Computed values

At the DFT-PBEsol level, xenotime-type lutetium phosphate (at a pressure of 12 GPa) shows a change in cell volume of -6.307 %. According to DFT-PBEsol, C2 Mo1 V1 [#166] has a theoretical VBM–CBM gap of 0.00 eV. According to DFT-r2SCAN, Ag1 W3 [#221] has a mean atomic volume of 15.9 Å^3/atom. At the DFT-PBE level, fluorite-type SrCl2 [Fm-3m] shows a mean atomic volume of 29.1 Å^3/atom. Experiment gives it a volume of 28.30 Å³/atom (diffraction).